Computed values

[LDA] trinickel boride(031) slab (space group #62), no spin: work function = 5.46 eV
[r2SCAN] ScInTe2(10-14) slab (space group #166): work function = 3.58 eV
[r2SCAN] NiCu2(01-12) slab (space group #164): work function = 4.60 eV
[r2SCAN] Pd6Se(210) slab (space group #62): work function = 4.84 eV
[r2SCAN] ZrTi2S (space group Cmcm), (100) surface: work function = 3.18 eV
[r2SCAN] Ti6Fe7Al16(100) slab (space group #225): work function = 4.28 eV
[r2SCAN] Sm2Co5Ga2(11-20) slab (space group #166): work function = 3.74 eV
[r2SCAN] LiMg2Ag2(131) slab (space group #63): work function = 3.53 eV
[r2SCAN] Pd13B2(101) slab (space group #2): work function = 4.75 eV
[r2SCAN] BaPd5(21-30) slab (space group #191): work function = 3.60 eV
[r2SCAN+rVV10] Sc3GeN2(10-12) slab (space group #194): work function = 3.22 eV
[r2SCAN] Co2TiSn(210) slab (space group #123): work function = 4.06 eV
[r2SCAN] V6CrSi(321) slab (space group #200): work function = 3.94 eV
[r2SCAN] Sr2Pd2In (space group C2/c), (101) surface: work function = 3.09 eV
[r2SCAN+rVV10] Ca2Pd3Ge(01-15) slab (space group #166): work function = 3.38 eV
[r2SCAN] MoMn8Ni9Al18(10-1) slab (space group #12): work function = 4.59 eV
[r2SCAN] TaGe2 (space group P6222), (10-11) surface: work function = 4.56 eV
[r2SCAN] Ta2CrRe(331) slab (space group #225), no spin: work function = 4.36 eV
[r2SCAN+rVV10] RaTaSe3(10-10) slab (space group #194): work function = 3.01 eV
[r2SCAN] Pt2CuIn(111) slab (space group #123): work function = 4.86 eV
[r2SCAN] FeSi2 (space group P4/mmm), (110) surface: work function = 4.96 eV [experiment: FeSi2 (Cmce): work function 4.7 eV (film, ultraviolet photoelectron spectroscopy)]
[r2SCAN] Zr3Ga2(100) slab (space group #127): work function = 3.74 eV
[r2SCAN] Fe2Ga3(11-20) slab (space group #164): work function = 4.62 eV
[r2SCAN] CoRu(011) slab (space group #51): work function = 4.76 eV
[r2SCAN] OsIrAl2 (space group Fm-3m), (110) surface: work function = 4.98 eV
[r2SCAN] SrMg2Cu9 (space group P63/mmc), (10-10) surface: work function = 3.55 eV
[r2SCAN+rVV10] SnSb3(02-21) slab (space group #166): work function = 4.77 eV
[r2SCAN] Ta4VGe3(101) slab (space group #140): work function = 4.23 eV
[r2SCAN] ThW2Si2C (space group P4/mmm), (103) surface: work function = 3.78 eV
[r2SCAN] Sc3Mo2Si3(10-10) slab (space group #193): work function = 3.22 eV
[r2SCAN] alpha-MnAs (space group P63/mmc), (10-12) surface: work function = 4.45 eV
[r2SCAN] CaLaAl(0001) slab (space group #194): work function = 2.62 eV